DFT results

Measurements on unstrained SnTiO3 (R-3) find a band gap of 1.82 eV (powder, diffuse reflectance). monoclinic SnTiO3 (P2_1/m, #11) (+2.4% biaxial strain in the (010) plane, other dimensions held) was studied in HSE06, where its theoretical energy gap equals 3.26 eV.